{"compound": "Lu₃YMg₂B₄", "space_group": "P3̄m1", "method": "r²SCAN", "total magnetic moment per atom [μB per atom]": 0.00}
{"compound": "Cu₃TeS₃Br", "space_group": "R3m", "method": "HSE06", "total magnetic moment per atom [μB per atom]": 0.00}
{"compound": "Li₂Mg₂AgGa₅", "space_group": "P4₂/m", "method": "r²SCAN", "total magnetic moment per atom [μB per atom]": 0.00}
{"compound": "SnNbSe₂", "space_group": "P6̄m2", "method": "r2SCAN+rVV10", "volume per atom [Å^3/atom]": 23.4}
{"compound": "Li₉Cu₅Si₅", "space_group": "R3m", "method": "r2SCAN, from the optical spectrum", "plasma frequency of the conduction electrons [eV]": 5.42}
{"compound": "PdP4S5", "space_group": "Cm", "method": "r2SCAN+rVV10", "static εr": 8.4}
{"compound": "Ga2S3", "space_group": "R-3m", "method": "r2SCAN+rVV10", "electron effective mass [m_0]": 0.26}
{"compound": "CdClF", "space_group": "R3̄m", "method": "rev-vdW-DF2", "density [g/cc]": 4.83, "decomposition energy (negative if stable) [meV per atom]": 1}
{"compound": "Ba2TbTaO6", "space_group": "I4/m", "method": "r²SCAN", "maximum directional lattice thermal conductivity at room temperature from the Boltzmann transport equation with r2SCAN [W/(m K)]": 1.91, "mean free path above which phonons carry half of the heat at room temperature (Boltzmann transport, r²SCAN) [nm]": 1.7, "isotropic average of the lattice thermal conductivity tensor at room temperature without isotopic disorder (phonon Boltzmann equation, r2SCAN meta-GGA) [W/(m K)]": 1.84, "4-phonon to total scattering rate ratio for heat-carrying modes (phonon BTE, r2SCAN, 300 K) [%]": 23}
{"compound": "Rb₂Se₅", "space_group": "C2/m", "method": "r2SCAN+rVV10", "hot-electron energy loss rate due to polar optical phonons [eV/ps]": 1.182, "Fröhlich phonon emission time of a hot electron [fs]": 7.6, "me* (hot electrons) [m_0]": 0.721, "energy relaxation rate of a hot hole from polar optical phonon (POP) scattering [eV/ps]": 0.873, "hot-hole polar optical phonon emission time [fs]": 9.7, "hot-hole effective mass mh* [m_0]": 0.594}
{"compound": "L12 TmAl₃", "method": "r²SCAN", "remark": "4f moments left out", "total magnetic moment per atom [μB per atom]": 0.00}
{"compound": "Cs₂Sr(N₃)₄", "space_group": "Cmcm", "method": "r²SCAN", "E_form [eV per atom]": -0.21}
{"compound": "Zn₂SnGeO₆", "space_group": "R3", "method": "r²SCAN", "electron DOS mass [m_0]": 0.24, "smallest principal value of the conduction-band effective mass tensor [m_0]": 0.24, "largest principal value of the conduction-band effective mass tensor [m_0]": 0.25, "vertical energy gap from the conduction band edge to the next band up [eV]": 3.97, "hole density-of-states effective mass [m_0]": 10.88, "smallest principal effective mass of holes [m_0]": 2.23}
{"compound": "Rb₂AlBiH₂", "space_group": "Imm2", "system": "gap: own, wavelength: 589, thickness: 500", "method": "r2SCAN with independent particles and r2SCAN's gap, where absorption reaches 1 per μm", "remark": "by direct transitions alone, 0.15 eV above the indirect gap", "threshold energy hν for an absorption coefficient of 1 per micron [eV]": 1.76}
{"compound": "Zr₃O", "space_group": "R32", "method": "r2SCAN+rVV10", "volume per atom [Å^3/atom]": 17.8, "experimental value": "Zr3O (R-3c): volume 17.83 Å³/atom (diffraction)"}
{"compound": "SrPbGeS4", "space_group": "Ama2", "method": "PBEsol", "total magnetic moment per atom [μB per atom]": 0.00}
{"compound": "ZrBeB", "space_group": "I4₁md", "method": "r²SCAN", "E_form [eV per atom]": -0.62}
{"compound": "CaPd₃In₂", "space_group": "P6mm", "method": "r²SCAN", "density [g/cc]": 7.91, "decomposition energy (negative if stable) [meV per atom]": -31, "E_coh [eV per atom]": 3.91, "DOS at EF [per eV per atom]": 0.23}
{"compound": "Sr₂N", "space_group": "R3̄m", "method": "r²SCAN", "E_form [eV per atom]": -0.68}
{"compound": "K₃Pd₂H₃", "space_group": "R3̄m", "method": "r²SCAN", "E_form [eV per atom]": -0.12}
{"compound": "NaCaBiSe₃", "space_group": "C2/m", "method": "r2SCAN+rVV10", "total magnetic moment per atom [μB per atom]": 0.00}
{"compound": "TlAuCl4", "space_group": "C2/c", "method": "r2SCAN+rVV10", "remark": "without LO-TO splitting", "highest-frequency Γ mode without LO–TO splitting [cm^-1]": 352}
{"compound": "K2SnGeH6", "space_group": "Pm", "method": "r2SCAN+rVV10", "total magnetic moment per atom [μB per atom]": 0.00}
{"compound": "RbAlSe₂", "space_group": "C2/c", "method": "r2SCAN+rVV10", "calculated Eg [eV]": 3.22}
{"compound": "Th2RuC2", "space_group": "I4/mmm", "method": "r²SCAN", "density [g/cc]": 10.70, "E_coh [eV per atom]": 7.03}
{"compound": "Ca₄In₂N", "space_group": "Cmmm", "method": "r2SCAN+rVV10", "density [g/cc]": 3.90, "decomposition energy (negative if stable) [meV per atom]": -35, "E_coh [eV per atom]": 3.52, "DOS at EF [per eV per atom]": 0.30, "experimental value": "Ca4In2N (tetragonal): density 3.82 g/cm³ (X-ray density from lattice parameters)"}
{"compound": "VO(OH)", "space_group": "Pc", "method": "r2SCAN+D4", "total magnetic moment per atom [μB per atom]": 0.50}
{"compound": "SrPb₂F₆", "space_group": "I4/mmm", "method": "r²SCAN", "remark": "without LO-TO splitting", "highest-frequency Γ mode without LO–TO splitting [cm^-1]": 343}
{"compound": "LiAgTe", "space_group": "P4/nmm", "method": "r2SCAN+rVV10, quasi-harmonic to first order", "mean linear thermal expansion coefficient at room temperature from r2SCAN [ppm/K]": 34.8, "mode-averaged Gruneisen parameter ⟨γ⟩ at room temperature (vdW-corrected r2SCAN)": 2.09, "αV BT (300 K, r²SCAN) [MPa/K]": 3.81}
{"compound": "Hg3Pb", "space_group": "Cmmm", "method": "PBEsol", "volume per atom [Å^3/atom]": 26.1}
{"compound": "monoclinic GaTe", "space_group": "C2/m", "system": "gap: HSE06, wavelength: 589, thickness: 500", "method": "r2SCAN+rVV10 with independent particles and HSE06's gap", "electronic contribution to the relative permittivity at the independent-particle level": 8.94, "experimental value": "electronic permittivity 6.2"}
{"compound": "theta-CuAl₂", "method": "PBEsol", "intrinsic coherence length ξ0 [nm]": 4578, "λ⟨ω²⟩ [meV²]": 254, "defect-free London length λL [nm]": 26, "Allen–Dynes logarithmic average frequency [meV]": 21.4}